| compound | space group | case | functional | remark | result | lab value |
|---|---|---|---|---|---|---|
| MoFeSi | F-43m | at 600 K | r2SCAN | - | frequency below which heat is carried in 100 nm grains (50%) 148 cm-1; frequency below which heat is carried in 100 nm grains (90%) 282 cm-1 | - |
| Ag3SF | R3 | hole transport | HSE06 with spin–orbit coupling | - | Seebeck coefficient at 900 K (doping 1e+18 per cm³) 778 μV/K; Seebeck coefficient at 900 K (doping 1e+19 per cm³) 582 μV/K; Seebeck coefficient at 900 K (doping 1e+20 per cm³) 384 μV/K; Seebeck coefficient at 900 K (doping 1e+21 per cm³) 193 μV/K | - |
| BiSbTe | Pnma | - | r²SCAN+rVV10 | - | vibrational free energy (50 K) 14 meV/atom; vibrational free energy (100 K) 4 meV/atom; vibrational free energy (200 K) -30 meV/atom; vibrational free energy (298 K) -76 meV/atom; vibrational free energy (600 K) -263 meV/atom; vibrational free energy (1000 K) -571 meV/atom | - |
| BiTaO4 | I41/a | - | r2SCAN | - | electronic permittivity 5.46; ionic permittivity 32.5; refractive index 2.34; birefringence 0.095; reflectance below the gap 0.160; electronic polarisability 11.4 Å³ per formula unit | - |
| HfGeSe | P4/nmm | - | PBEsol with spin–orbit coupling | - | phonon-limited resistivity at 300 K 26 μΩ cm | - |
| MnPdAsO6 | C2/c | at 300 K | r²SCAN+U | - | lattice thermal conductivity within one 100 nm grain (a) 12 W/(m K); lattice thermal conductivity within one 100 nm grain (b) 9.3 W/(m K); lattice thermal conductivity within one 100 nm grain (c) 4.8 W/(m K) | - |
| BaMgSbF | P4/nmm | - | r²SCAN+rVV10 | - | nearest neighbours (Ba–F) 2.66 Å; nearest neighbours (Mg–Sb) 2.87 Å | - |
| langasite-type Sr3Ga3NbSi2O14 | - | - | r2SCAN | - | strongest Raman line 548 cm-1; strongest Raman line percent of area 20; strongest Raman line efficiency 43 ×10⁻⁹ per cm per sr; total Raman efficiency 220 ×10⁻⁹ per cm per sr; mean electronic permittivity 3.30 | - |
| Ca3SnH2 | Cmcm | hole transport | r²SCAN with spin–orbit coupling | The undoped crystal's own electrons and holes change the coefficient by 10 μV/K or more up to 10¹⁹ per cm³ at 600 K and up to 10²⁰ at 900 K, and the second set's often at heavier doping and lower temperature too. Those values, of which some even have their sign reversed, hang on the gap, and on giving electrons and holes the same relaxation time. r2SCAN usually makes a gap too narrow. HSE06 gives these bands a gap of 0.51 eV | highest power factor over relaxation time (with a coefficient of at least 100 microvolt per K, 300 K) 4.9 ×10¹⁰ W/(m K² s) | - |
| Sr2GeO4 | Pna21 | - | r2SCAN | - | elastic constant (C11) 165 GPa; elastic constant (C12) 43.2 GPa; elastic constant (C13) 48.1 GPa; elastic constant (C22) 140 GPa; elastic constant (C23) 61.2 GPa; elastic constant (C33) 153 GPa | - |
| InSbS | Cm | temperature: 300 K | r²SCAN+rVV10 | - | cubic forces at classical thermal displacements percent of harmonic 19; four phonon percent of heat carrying phonons scattering 11; tunnelling percent of conductivity 1 | - |
| BaPd2Sb2 | I4/mmm | - | r²SCAN+rVV10 | has imaginary modes; without LO-TO splitting | highest zone-center phonon 166 cm⁻¹ | - |
| Mg3Hg2Se5 | I-4m2 | n-type conduction | HSE06 with spin–orbit coupling | - | Seebeck coefficient at 300 K (doping 1e+18 per cm³) -260 μV/K; Seebeck coefficient at 300 K (doping 1e+19 per cm³) -99 μV/K; Seebeck coefficient at 300 K (doping 1e+20 per cm³) -26 μV/K | - |
| Ca2SnTe3 | Immm | temperature: 300 K | r²SCAN+rVV10 | - | frequency below which heat is carried in 100 nm grains (50%) 57 cm-1; frequency below which heat is carried in 100 nm grains (90%) 91 cm-1 | - |
| Bi2Hg3S2Cl8 | C2/m | - | r²SCAN+rVV10 | - | mean on site force constant (Bi) 117 N/m; mean on site force constant (Hg) 118 N/m; mean on site force constant (S) 162 N/m; mean on site force constant (Cl) 53 N/m | - |
| MgHgSe2 | Cm | - | r2SCAN | signs depend on the cell's orientation | second-harmonic coefficient (d11) -45.5 pm/V; second-harmonic coefficient (d32) 35.3 pm/V; second-harmonic coefficient (d12) 27.1 pm/V; second-harmonic coefficient (d13) 24.6 pm/V; second-harmonic coefficient (d33) -18.6 pm/V; second-harmonic coefficient (d31) -17.6 pm/V | - |
| BaGa2O3S | Imm2 | - | HSE06 | - | electronic permittivity 3.61; refractive index 1.90; birefringence 0.035; reflectance below the gap 0.096; electronic polarisability 13.6 Å³ per formula unit | - |
| KBaAsO4 | Pnma | - | r2SCAN | - | nearest neighbours (As–O) 1.69 Å; nearest neighbours (Ba–O) 2.68 Å; nearest neighbours (K–O) 2.71 Å | - |
| NaGaTe2 | I4/mcm | - | r²SCAN and r²SCAN+rVV10 | - | electronic permittivity 8.35; ionic permittivity 7.78; refractive index 2.89; birefringence 0.478; reflectance below the gap 0.236; electronic polarisability 19.2 Å³ per formula unit | - |
| Mg2InTaO6 | R3 | n-type conduction | r²SCAN with spin–orbit coupling | - | Seebeck coefficient at 300 K (doping 1e+18 per cm³) -615 μV/K; Seebeck coefficient at 300 K (doping 1e+19 per cm³) -417 μV/K; Seebeck coefficient at 300 K (doping 1e+20 per cm³) -225 μV/K; Seebeck coefficient at 300 K (doping 1e+21 per cm³) -77 μV/K | - |
| Sr7Os4O19 | C2/m | - | r2SCAN | - | mean phonon frequency 312 cm-1; Debye temperature of the mean phonon frequency 598 K; widest phonon gap 91 cm-1; zero point energy 57.9 meV/atom; isochoric specific heat at 298 K 0.358 J/(g K) | - |
| Ba7Cr(BO3)6 | P-1 | - | r²SCAN+U | - | rms displacement along one axis at 0 K (Ba) 0.039 Å; rms displacement along one axis at 0 K (Cr) 0.038 Å; rms displacement along one axis at 0 K (B) 0.055 Å; rms displacement along one axis at 0 K (O) 0.062 Å | - |
| MgHgCd2S4 | I-42m | hole transport | HSE06 with spin–orbit coupling | - | Seebeck coefficient at 300 K (doping 1e+18 per cm³) 591 μV/K; Seebeck coefficient at 300 K (doping 1e+19 per cm³) 395 μV/K; Seebeck coefficient at 300 K (doping 1e+20 per cm³) 215 μV/K; Seebeck coefficient at 300 K (doping 1e+21 per cm³) 76 μV/K | - |
| TiP2S6 | Fdd2 | - | r2SCAN | signs depend on the cell's orientation | ions' part of the Pockels coefficient (r23) 4.16 pm/V; ions' part of the Pockels coefficient (r33) -4.91 pm/V; ions' part of the Pockels coefficient (r42) 2.77 pm/V; ions' part of the Pockels coefficient (r13) 3.98 pm/V; ions' part of the Pockels coefficient (r51) 1.25 pm/V | - |
| Na2PdF4 | P21/c | - | r2SCAN | - | rms displacement at 298 K (F, a) 0.138 Å; rms displacement at 298 K (F, b) 0.115 Å; rms displacement at 298 K (F, c) 0.134 Å | - |
| Ag2HgGeSe3S | Cm | - | r²SCAN with spin–orbit coupling | The undoped crystal's own electrons and holes change the coefficient by 10 μV/K or more up to 10¹⁹ per cm³ at 600 K and up to 10²⁰ at 900 K, and the second set's often at heavier doping and lower temperature too. Those values, of which some even have their sign reversed, hang on the gap, and on giving electrons and holes the same relaxation time. r2SCAN usually makes a gap too narrow. HSE06 gives these bands a gap of 0.82 eV | undoped Seebeck coefficient (300 K) -339 μV/K; undoped Seebeck coefficient (600 K) -190 μV/K; undoped Seebeck coefficient (900 K) -136 μV/K | - |
| NiSn(BO3)2 | R-3 | - | r²SCAN+U | - | mean on site force constant (Ni) 183 N/m; mean on site force constant (Sn) 421 N/m; mean on site force constant (B) 625 N/m; mean on site force constant (O) 355 N/m | - |
| LuMoO4 | C2/c | - | r²SCAN+U | - | magnetic moment 0.0 μB per atom | - |
| LaAgGeTe3 | P21/m | - | r²SCAN+rVV10 | - | rms displacement along one axis at 0 K (Ag) 0.047 Å; rms displacement along one axis at 0 K (La) 0.039 Å; rms displacement along one axis at 0 K (Ge) 0.054 Å; rms displacement along one axis at 0 K (Te) 0.040 Å | - |
| AuAsTeO6 | P-31c | n-type conduction | r²SCAN with spin–orbit coupling | The undoped crystal's own electrons and holes change the coefficient by 10 μV/K or more up to 10²⁰ per cm³ at 300 K, up to 10²⁰ at 600 K and up to 10²⁰ at 900 K, and the second set's often at heavier doping and lower temperature too. Those values, of which some even have their sign reversed, hang on the overlap, and on giving electrons and holes the same relaxation time. r2SCAN can close a real gap | Seebeck coefficient at 600 K (doping 1e+18 per cm³) 8 μV/K; Seebeck coefficient at 600 K (doping 1e+19 per cm³) 7 μV/K; Seebeck coefficient at 600 K (doping 1e+20 per cm³) 0 μV/K | - |
| Ba2Ag2Se3 | C2/m | - | HSE06 | - | electronic permittivity 6.17; refractive index 2.48; birefringence 0.083; reflectance below the gap 0.181; electronic polarisability 29.6 Å³ per formula unit | - |
| alpha-BiB3O6 | C2 | - | r2SCAN | - | strongest Raman line 165 cm-1; strongest Raman line percent of area 17; strongest Raman line efficiency 80 ×10⁻⁹ per cm per sr; total Raman efficiency 470 ×10⁻⁹ per cm per sr; mean electronic permittivity 3.31 | electronic permittivity 3.3 (monoclinic, single crystal, along c, 300 K, polarized IR reflectivity) |